DFT results

| compound | space group | case | functional | remark | result | experiment |
|---|---|---|---|---|---|---|
| indium monotelluride | I4/mcm | (101) surface plane, 5.4-Å-thick slab | DFT (PBEsol) | - | surface energy 0.2 J/m2 | - |
| rhombohedral Sb | R-3m | (0001) surface, 14.7 Å film | WC | - | density of states within about 0.2 eV of the Fermi level 0.115 states/eV per atom | - |
| TaNb2C3 | P-3m1 | - | DFT (r2SCAN) | - | density of states within about 0.4 eV of the Fermi level 0.322 states/eV per atom | - |
| RbAuIBr2 | P-1 | - | DFT (PBEsol) | doubtful: the gap is so narrow that the bands may be inverted | mean electron effective mass 0.11 m_e | - |
| Cd3HgTe4 | Cm | - | LAK | doubtful: it includes the strain energy of another functional's geometry | formation energy -0.4 eV/atom | - |
| ThRu2B2 | Fddd | (001) surface plane, 5.0-Å-thick slab | r2SCAN+SOC | - | work function 3.1 eV | - |
| In3GaSb3P | R3m | - | PET-MAD-S 1.6 (machine-learned potential) | - | formation energy -0.2 eV/atom | - |
| CoCuAl2 | Cmmm | (010) surface, 9.8 Å film | DFT (LDA) | - | mean distance to the nearest neighbour 2.376 Å; distance between the film's outermost nuclei 8.495 Å; shortest distance between two atoms 2.325 Å | - |
| GaTe | - | neutral Ga-on-Te antisite in a sheet, 36-atom cell | DFT (PBEsol) | - | largest spin moment on one atom 0.107 μB | - |
| w-BN | P63mc | (10-10) surface, 6.6 Å film | DFT (LDA) | - | electron affinity 1.7 eV | BN (cubic, F-43m): electron affinity = -0.3 eV |
| tetra-auricupride (AuCu) | - | neutral Au vacancy, supercell size: 32 atoms | DFT (PBE) | - | mean outward shift of the defect site's first shell of neighbours -0.060 Å; largest shift of a host atom 0.084 Å | - |
| K2SeS2 | Cc | - | DFT (r2SCAN) | - | lattice constant a 7.404 Å; lattice constant b 10.08 Å; lattice constant c 7.501 Å | - |
| L11 NiCu | R-3m | (10-10) surface plane, 5.7-Å-thick slab | MEAM (force field) | - | surface energy 1.6 J/m2 | - |
| MgSn3O4 | P21/m | - | PBE+D3(BJ) | - | lattice constant a 4.388 Å; lattice constant b 3.970 Å; lattice constant c 14.35 Å | - |
| SiGe | Pmm2 | (010) surface plane, 21.8 Å film with H-terminated surfaces | HSE06@PBE | - | calculated smallest direct gap 1.500 eV | - |
| Cs4BiNbCl12 | R-3m | - | DFT (PBE) | - | density 3.114 g/cm³; mean distance to the nearest neighbour 2.772 Å; lattice constant a 7.766 Å; lattice constant c 38.55 Å; mean distance from Cl to its nearest neighbour 2.558 Å | - |
| zinc blende gallium nitride | F-43m | (110) surface plane, 20.7-Å-thick slab | DFT (PBEsol) | - | surface energy 1.9 J/m2 | - |
| FeTeO4F | C2/c | - | DFT (PBE) | not the ground state | net magnetic moment 0.7 μB/atom | - |
| MoPt2 | Immm | neutral Pt on the Mo site, supercell size: 27 atoms, chemical potential limit: Pt-rich | DFT (r2SCAN) | - | formation energy -0.1 eV | - |
| CdMg4SeTe4 | R-3m | neutral Li interstitial defect, supercell size: 30 atoms | DFT (LDA) | - | density of states within about 0.4 eV of the Fermi level 0.070 states/eV per atom | - |
| In2Al2P3As | Cmm2 | - | DFT (PBE) | - | elastic Debye temperature 351.6 K | - |
| InGaO3 | R3c | - | DFT (PBEsol) | - | volume 11 Å³/atom | InGaO3 (P63/mmc): volume = 11.42 Å³/atom (diffraction) |
| aluminum phosphide | Imm2 | Te at the P position, +0.8% biaxial strain in the (110) plane, 1/16 doping | DFT (PBE) | doubtful | net spin moment of the cell 0.107 μB; largest spin moment on one atom 0.001 μB | - |
| TaNO | C2/m | - | SevenNet-0 (machine-learned potential) | - | formation energy -2.0 eV/atom | - |